Simulation summary

At the DFT (PBEsol) level, tetragonal Cd1 O3 Zn2 (I-4m2) (+1.5% biaxial strain parallel to (001)) shows a lowest Γ-point phonon frequency excluding acoustic modes (imaginary reported as negative) of 75.78 cm-1. In experiments on unstrained Al1 Br2 Cl2 Cu1 (alloy, P-42c), the optical gap is 4.39 eV (diffuse reflectance onset). At the PBEsol0 level, monoclinic Al1 Br2 Cl2 Cu1 (Cm) (fixed CuGaCl2Br2 cell) shows a calculated minimum vertical band gap of 3.827 eV.